Simulation summary

1. BaLaAlTiO6 in No. 216: r²SCAN volume 11.8 Å³ per atom
2. Ba2InBr5 in No. 140: r2SCAN+rVV10 volume 33.9 Å³ per atom
3. PrPd2O4 in No. 88: GGA-PBE volume 13.1 Å³ per atom
4. PbWO4 in No. 141: r²SCAN volume 17.4 Å³ per atom [experimental value: PbWO4 (I41/a): volume = 14.89 Å³/atom (diffraction)]
5. Li4Mo5O10 in No. 12: r2SCAN+U volume 10.8 Å³ per atom
6. TiNiBe in Cmcm: r²SCAN volume 11.5 Å³ per atom
7. NaCu3S2 in No. 67: HSE06 volume 16.7 Å³ per atom
8. LiMg2MnO4 in No. 123: r2SCAN+U volume 8.9 Å³ per atom
9. BaCuO2 in No. 63: r2SCAN+rVV10 volume 15.9 Å³ per atom
10. Gd5Pt2In4 in Pbam: r²SCAN volume 24.9 Å³ per atom
11. WNi3P2 in P21/m: GGA-PBE volume 12.0 Å³ per atom
12. CrFeGe3 in P-4c2: r²SCAN volume 14.7 Å³ per atom